Computed values

[r2SCAN+rVV10] PbZr2SnSe2S4 in Pmn21: magnetic moment per atom = 0.00 μB per atom
[r2SCAN+rVV10] ordered Hf0.5Zr0.5Se2 in No. 15: cell volume per atom = 26.7 Å3/atom
[DFT (r2SCAN)] LiAg4F5 (lithium silver fluoride) in No. 79: incompressibility = 65 GPa
[r2SCAN+rVV10] Zr5TlB8Bi in No. 187: cell volume per atom = 13.3 Å3/atom
[DFT (PBEsol)] ReZnSiO2N2 (111) in No. 8 (remark: may be polar): surface energy = 1.66 J/m²
[HSE06 with spin-orbit coupling where it matters, over all directions] zinc diphosphate in No. 15, carriers: electrons: average electron effective mass = 0.45 mₑ
[DFT (r2SCAN)] ZnBeS2 (zinc beryllium sulfide) in No. 33: incompressibility = 87 GPa
[r2SCAN+rVV10] Fe2C7O7S2 in Pnma: rigidity modulus = 7 GPa, tensile modulus = 16 GPa
[DFT (r2SCAN)] NiPt intermetallic in No. 166, (0001) slab: surface energy = 1.90 J/m²
[DFT (r2SCAN)] Zn5Ga16Ge3As24 in P2, (101) surface: surface energy = 0.89 J/m²
[DFT (r2SCAN)] manganese aluminum in No. 51: lowest formation energy of an AB + BA antisite defect pair = 0.88 eV
[DFT (r2SCAN)] NiInO3 in R3: maximum local magnetic moment = 1.57 μB, μ0M = 0.22 T, energy advantage of parallel spin alignment over the best alternative arrangement = 1.4 meV per magnetic atom
[DFT (r2SCAN)] ThCuLaBaS5 in No. 69: formation energy from the elements = -2.10 eV atom⁻¹
[DFT (r2SCAN)] Mn2FeAlC (manganese iron aluminum carbide) in No. 123: calculated E_gap = 0.00 eV
[hybrid DFT (HSE06)] Cu2Zn3Br8 (copper zinc bromide) in No. 81: calculated E_gap = 3.21 eV
[DFT (r2SCAN)] calcium iridate in No. 62: cell volume per atom = 11.4 Å3/atom; vs measured: CaIrO3 (Cmcm): volume 11.34 Å³/atom (diffraction)